[DFT-PBEsol] YFe2Ge2 (I4/mmm, no. 139), (105)-oriented surface: work function = 3.8 eV
[DFT-r2SCAN] MgNH (P-3m1, no. 164), spin polarisation off: volume = 11 Å³ per atom; vs expt.: MgNH (P6/m): volume = 11.87 Å³/atom (300 K, diffraction)
[r²SCAN+rVV10] ZnSnO (Cm, no. 8): formation energy = -1.0 eV per atom
[r²SCAN+U] LiYCu2As2 (P-3m1, no. 164): density = 6.25 g/cm³, states at Fermi level = 0.03 per eV per atom
[DFT-r2SCAN] PtCdIn2 (Cmcm, no. 63), (111)-oriented surface: work function = 4.0 eV
[DFT-r2SCAN] Zr2TaCu2C3 (I4/mmm, no. 139): volume = 12 Å³ per atom
[r²SCAN+rVV10] westerveldite (FeAs): density = 7.87 g/cm³, cohesive energy = 4.13 eV/atom, states at Fermi level = 0.076 per eV per atom; vs expt.: density = 7.83 g/cm³ (298 K)
[DFT-r2SCAN] AgTiVO5 (P2_12_12_1, no. 19): magnetic moment = 0.0 μB per atom